{"compound": "CdMgS2", "space_group": "P-6m2", "method": "LDA", "computed minimum direct energy gap [eV]": 0.974}
{"compound": "half-Heusler NbCoSb", "space_group": "F-43m", "system": "+0.8% biaxial strain in the (001) plane", "method": "r2SCAN", "atomic volume [Å³ per atom]": 18}
{"compound": "pseudobrookite-type MgTi2O5", "system": "under an applied pressure of 6 GPa", "method": "rigid-ion Morse (force field)", "atomic volume [Å³ per atom]": 11, "measured": "MgTi2O5 (Cmcm) at ambient pressure: volume = 11.37 Å³/atom (diffraction)"}
{"compound": "fluorite-type NiSi2", "method": "PBE", "DOS within ~0.2 eV of EF [states/eV per atom]": 0.299, "Fermi velocity averaged over the Fermi surface [10⁵ m/s]": 6.911}
{"compound": "Hf4TaN5", "space_group": "I4/mmm", "method": "PBE", "mass per unit volume [g/cc]": 13.96, "average nearest-neighbour interatomic distance [Å]": 2.241, "unit-cell parameter a [Å]": 3.187, "c lattice constant [Å]": 22.59, "avg. NN distance at the Ta site (6 neighbors) [Å]": 2.256}
{"compound": "CaTiCo10", "space_group": "P6/mmm", "system": "biaxial ε∥ = -3%, (0001) plane", "method": "PBE", "remark": "doubtful", "out-of-plane strain ε⊥ for the (0001) orientation [%]": 1.996}
{"compound": "HfTi3Si4", "space_group": "Pmc2_1", "method": "PET-OMat-S (machine-learned potential)", "heat of formation [eV per atom]": -0.8}
{"compound": "frohbergite (FeTe2)", "system": "+1% uniaxial deformation along [010]", "method": "PBE", "remark": "without LO-TO splitting", "highest-frequency Γ mode without LO–TO splitting [1/cm]": 262}
{"compound": "IrSi", "space_group": "P2_13", "method": "r2SCAN", "atomic volume [Å³ per atom]": 13, "measured": "IrSi (Pnma): volume = 13.99 Å³/atom (diffraction)"}
{"compound": "HfSi5C6", "space_group": "P3m1", "method": "GW (G0W0 from PBEsol)", "computed minimum direct energy gap [eV]": 1.797}
{"compound": "ZrCl4", "space_group": "P2/c", "system": "under an applied pressure of 3 GPa", "method": "PBE+D2", "atomic volume [Å³ per atom]": 24, "measured": "ZrCl4 (P2/c) at ambient pressure: volume = 27.82 Å³/atom (diffraction)"}
{"compound": "Fe3Si", "space_group": "Fm-3m", "method": "RPBE+SOC", "net magnetic moment μ [Bohr magnetons per atom]": 1.3, "measured": "saturation moment per atom = 1.2 μB (DO3, extrapolated to 0 K)"}
{"compound": "Ruddlesden-Popper Sr2HfO4", "space_group": "I4/mmm", "system": "-1.6% biaxial strain in the (100) plane", "method": "PBE", "c lattice constant [Å]": 12.62, "mass per unit volume [g/cc]": 6.547, "average nearest-neighbour interatomic distance [Å]": 2.148, "shortest Sr nearest-neighbour distance [Å]": 2.372, "d_max from Sr to its first coordination shell [Å]": 2.372, "out-of-plane strain ε⊥ for the (100) orientation [%]": 0.765}
{"compound": "SrZrO3", "space_group": "Pnma", "system": "-3% uniaxial deformation along [010], cell otherwise fixed", "method": "LDA", "average electron effective mass [m0]": 0.64}
{"compound": "InGaB2N4", "space_group": "Pm", "method": "MACE-MPA-0 (machine-learned potential)", "B0 [GPa]": 138}
{"compound": "hexagonal GeSb2Te4", "system": "[11-20]–[1-100] shear strain: +5.4%", "method": "LAK", "DOS within ~0.2 eV of EF [states/eV per atom]": 0.358}
{"compound": "CsCl-type LiAg", "method": "PET-OMat-S (machine-learned potential)", "heat of formation [eV per atom]": -0.2}
{"compound": "Ca3GeS", "space_group": "Imma", "system": "-3% uniaxial strain along [010]", "method": "r2SCAN", "strain energy [meV per atom]": 4.026, "uniaxial stress (+ tensile, − compressive) [GPa]": -1.568}
{"compound": "Ba2Mn3Pd7O14", "space_group": "C2/m", "method": "PBE+U", "heat of formation [eV per atom]": -1.5}
{"compound": "La2FeCoSi2", "space_group": "P-4m2", "method": "PET-OMat-S (machine-learned potential)", "atomic volume [Å³ per atom]": 20}
{"compound": "LaBiAl2O6", "space_group": "P4/nbm", "method": "LDA", "remark": "doubtful: it includes the strain energy of another functional's geometry", "ΔE relative to the I-42m configuration [meV per atom]": 3.813}
{"compound": "2H-SiGe", "system": "biaxial ε∥ = +3.6%, (0001) plane", "method": "PBEsol", "lowest zone-centre optic mode frequency (negative when imaginary) [1/cm]": 66.87}
{"compound": "La7Fe2Zn", "space_group": "P4/mbm", "method": "PBE", "heat of formation [eV per atom]": 0.0}
{"compound": "NaLiTaNbO6", "space_group": "R3", "method": "HSE06", "computed energy band gap [eV]": 4.6}
{"compound": "Zr3Mo2N5", "space_group": "R-3m", "system": "-1.5% biaxial strain in the (0001) plane", "method": "PET-MAD-S 1.6 (machine-learned potential)", "atomic volume [Å³ per atom]": 11}
{"compound": "MgZnCu", "space_group": "Imma", "system": "+2.4% uniaxial deformation along [100]", "method": "r2SCAN", "DOS within ~0.2 eV of EF [states/eV per atom]": 0.222}
{"compound": "alpha-quartz SiO2", "system": "+1.5% (11-20) biaxial strain, out-of-plane dimension fixed", "method": "PBE+D3(BJ)", "average electron effective mass [m0]": 0.50, "measured": "SiO2 (amorphous): electron mass = 0.5 m_e (film, tunnelling effective mass, thermally grown thin oxide, Fowler-Nordheim tunnelling)"}
{"compound": "Sr2Mn2O5", "space_group": "Pbam", "system": "spins ferromagnetic", "method": "PBE0", "net magnetic moment μ [Bohr magnetons per atom]": 0.9}
{"compound": "MnAu2", "space_group": "I4/mmm", "method": "PBEsol", "remark": "without LO-TO splitting", "highest-frequency Γ mode without LO–TO splitting [1/cm]": 191}
{"compound": "hexagonal La2O3", "space_group": "P-3m1", "system": "+1.5% biaxial strain in the (10-10) plane, other dimensions held", "method": "HSE06@PBE", "computed minimum direct energy gap [eV]": 5.854, "measured": "La2O3 (C-form, Ia-3): optical gap = 5.6 eV (film, onset of strong absorption, UV absorption edge)"}
{"compound": "InTe", "space_group": "C2/m", "method": "PBE+D3(BJ)", "lowest zone-centre optic mode frequency (negative when imaginary) [1/cm]": 44.69}
{"compound": "Sr2Hg4CdSn", "space_group": "R-3m", "method": "PBEsol", "DOS within ~0.2 eV of EF [states/eV per atom]": 0.487}